formula, space group, system, method, remark, result, experiment
RuSe2, P42/mnm, -, revTPSS, -, D(E) averaged from about 0.2 eV below to about 0.2 eV above E_F 0.494 states/eV per atom, -
LaGaSi, Pmmm, -, HSE06, -, computed bandgap energy 0.00 eV, -
Rb2K2Au4SeS3, Imm2, -, r2SCAN, -, reciprocal of the direction-averaged inverse hole effective mass 0.903 m₀; highest Gamma-point phonon wavenumber of the calculated cell 330.7 cm^-1; mixing enthalpy with respect to Amm2 RbKAu₂S₂ and Amm2 RbKAu₂Se₂ 3.010 meV/atom, -
Zn3HgSn8, Pm-3m, -, HSE06, doubtful, D(E) averaged from about 0.4 eV below to about 0.4 eV above E_F 0.271 states/eV per atom, -
CuKNa₄O₂Se, #123, -, HSE06, -, computed bandgap energy 2.84 eV, -
COTi₂, #160, -, PET-OMAD-S (machine-learned potential), -, shear modulus (VRH average) 144.5 GPa; Young's modulus E in the Hill approximation 358.3 GPa; C11 437.4 GPa; C12 116.6 GPa; C13 112.0 GPa; C33 513.8 GPa, -
Sc2SSe2, R-3m, -, LDA, -, C13 13.60 GPa; C33 53.87 GPa; C44 12.93 GPa; polycrystalline Poisson's ratio ν (Hill average) 0.241, -
Rh₃Ru, #123, -, r2SCAN, -, D(E) averaged from about 0.2 eV below to about 0.2 eV above E_F 1.193 states/eV per atom; mean carrier speed at the Fermi energy 4.979 10⁵ m/s; Drude plasma energy ħω_p averaged over directions 9.033 eV; basal-plane Drude plasma energy ħω_p 9.288 eV; Drude plasma frequency for light polarized along c 8.501 eV; (ρλ)_avg over directions 3.820 10⁻¹⁶ Ω m², -
Al₂GaZr, #139, at 10 GPa, HSE06, -, lowest Γ-point phonon frequency excluding acoustic modes (imaginary reported as negative) 93.43 cm^-1, -
AlCuNiTi, #216, +1% biaxial strain in the (001) plane, HSE06, -, lowest Γ-point phonon frequency excluding acoustic modes (imaginary reported as negative) 127.6 cm^-1, -
hexagonal tricobalt nitride, -, -, optB88-vdW, -, net magnetization 0.56 μ_B/atom, -
As₃Au₄PSr₄, #44, -0.5% biaxial strain in the (001) plane, MACE-MPA-0 (machine-learned potential), -, ΔE vs. the undeformed cell 0.261 meV/atom; average in-plane stress (tensile positive) -0.316 GPa, -
Pt₂S₃Se₃V, #156, -, r2SCAN+rVV10, -, lowest Γ-point phonon frequency excluding acoustic modes (imaginary reported as negative) -61.75 cm^-1, -
AlGa₅InP₇, #160, -, rev-vdW-DF2, doubtful: it includes the strain energy of another functional's geometry, E_f -0.40 eV per atom, -
InLuO₈Ta₂, #8, -, HSE06, -, computed lowest direct band-gap energy E_dir 6.041 eV, -
half-Heusler HfPdSn, -, "+2.4% biaxial strain in the (111) plane, other dimensions held", r2SCAN, -, ΔE vs. the undeformed cell 22.74 meV/atom; average in-plane stress (tensile positive) 6.872 GPa, -
ordered GaP₀.₆Sb₀.₄, #160, +2% biaxial strain in the (11-20) plane, r2SCAN, -, ΔE vs. the undeformed cell 8.306 meV/atom; average in-plane stress (tensile positive) 2.840 GPa, -
PtCu2Al, P4/mmm, -, PBEsol, -, E_f -0.49 eV per atom, -
LaRh2Si2N, I4/mmm, -, r2SCAN+SOC, -, atomic volume 15.8 Å3/atom, -
8H-SiC, P63mc, at 4 GPa, optB88-vdW, -, atomic volume 10.3 Å3/atom, "SiC (8-layer polytype, P63mc) at ambient pressure: volume 10.34 Å³/atom (diffraction)"
CdInRh, #74, -, BEEF-vdW, -, atomic volume 22.2 Å3/atom, -
Cd₅MgTe₆, #21, -, r2SCAN+D3(BJ), -, computed bandgap energy 1.53 eV, -
AlAsGaIn₂Sb₃, #1, +1% biaxial strain in the (001) plane, PET-MAD-S 1.6 (machine-learned potential), -, atomic volume 30.5 Å3/atom, -
GeHf₂N, #194, +2.4% biaxial strain in the (0001) plane, SevenNet-l3i5 (machine-learned potential), without LO-TO splitting, highest-frequency Γ mode without LO–TO splitting 403 cm^-1, -
BeMg₃SeTe₃, #8, -, r2SCAN+D3(BJ), -, ⟨ε_∞⟩ 5.301; polarization-averaged long-wavelength refractive index 2.303, -
GeNiPd, #129, "+1.5% uniaxial strain along [110], other dimensions held", PET-OMat-S (machine-learned potential), without LO-TO splitting, highest-frequency Γ mode without LO–TO splitting 280 cm^-1, -
Al₆Ga₂Ni, #189, -, PET-OMat-S (machine-learned potential), -, shear modulus (VRH average) 32.12 GPa; Young's modulus E in the Hill approximation 84.47 GPa; C11 130.7 GPa; C12 49.52 GPa; C13 58.09 GPa; C33 96.43 GPa, -
Co₄Pd, #71, -, EAM (force field), -, atomic volume 12.0 Å3/atom, -
ordered Mg₀.₂₅Hg₀.₇₅Se, #121, -, PBEsol, doubtful, lattice thermal conductivity perpendicular to the c axis at 300 K 0.840 W/(m·K), -
Cu₂Mg₃, #164, -, r2SCAN, -, electron-phonon resistivity at 300 K 7.5 μΩ·cm, -
BaO₆PtS, #149, -, r2SCAN, -, lowest Γ-point phonon frequency excluding acoustic modes (imaginary reported as negative) 91.97 cm^-1; ⟨ε_∞⟩ 4.294; polarization-averaged long-wavelength refractive index 2.072; Δn (n_e − n_o) -0.408, -
Ag₂AuZr, #119, -, WC, -, D(E) averaged from about 0.2 eV below to about 0.2 eV above E_F 0.670 states/eV per atom; mean carrier speed at the Fermi energy 4.135 10⁵ m/s, -